Simulation summary

Compound, Space group, System, measured, Functional, Remark, Result
SrCaMg4Bi4, P2/m, -, -, DFT (PBE), doubtful: it includes the strain energy of another functional's geometry, formation enthalpy -0.5 eV atom⁻¹
normal spinel CuGa2O4, -, -, "density = 6.17 g/cm³ (spinel, X-ray density), a = 8.31 Å (spinel)", DFT (PBE), -, volumetric mass density 5.892 g/cm3; mean distance to the closest neighbouring atom 2.003 angstrom; length of lattice vector a 8.443 angstrom; Cu-site bond length averaged over the 4 nearest neighbours 1.997 angstrom
monoclinic zirconium titanium palladium silicide (ZrTiPd2Si4), "Pm, No. 6", biaxially strained by -2% in the (100) plane, -, PET-OMAD-S (machine-learned potential), -, E_strained − E_unstrained 6.564 meV per atom; mean biaxial stress (tension positive) -3.513 GPa
hexagonal CuFe intermetallic, "P-6m2, No. 187", "-3% equibiaxial strain in (10-10), other strain components zero", "unstrained Fe0.5Cu0.5 (alloy, Fm-3m): ordered moment = 2.35 μB (for Fe, low-temperature saturation magnetization)", r2SCAN meta-GGA, -, density of states N(E) averaged over approximately E_F ± 0.2 eV 0.576 states/eV per atom; mean carrier speed at the Fermi energy 4.582 10⁵ m/s; spin polarization around the Fermi energy -48.88 %; maximum spin magnetic moment on a single atom 2.747 Bohr magnetons; E_strained − E_unstrained 26.57 meV per atom; mean biaxial stress (tension positive) -12.40 GPa
Si2GeN4, P21/m, -1% uniaxial strain along [100], -, DFT-LDA, -, hole eff. mass (directional harmonic avg.) 1.125 m_0; E_strained − E_unstrained 0.919 meV per atom; stress along the uniaxial loading direction (positive for tension) -2.575 GPa
trigonal Al3As2P, "P3m1, No. 156", -, -, HSE06 hybrid DFT, -, calculated minimum direct energy gap 2.862 eV
GeSb2SeTe3, -, "nanosheet, -1% uniaxial strain along the shortest lattice vector", -, DFT (PBE), doubtful, electron affinity 4.6 eV
monoclinic Ge3PbSSeTe2, "Pm, No. 6", -, -, PET-OMat-S (machine-learned potential), -, formation enthalpy -0.2 eV atom⁻¹
6H-Ba4O9Ta2, "P63/m, No. 176", biaxially strained by +2.4% in the (0001) plane, unstrained Ba4O9Ta2 (P63/m): volume = 17.83 Å³/atom (diffraction), r2SCAN meta-GGA, -, atomic volume 18 Å^3/atom
rhombohedral ordered Mg0.8Cd0.2S, "R3m, No. 160", -, -, r2SCAN meta-GGA, -, effective mass of electrons 0.28 m_0
cubic Na3S4Sb, "I-43m, No. 217", -, -, r2SCAN meta-GGA, -, hole eff. mass (directional harmonic avg.) 0.996 m_0
CuIn4, I4/mmm, -, -, r2SCAN meta-GGA, doubtful: it includes the strain energy of another functional's geometry, formation enthalpy 0.1 eV atom⁻¹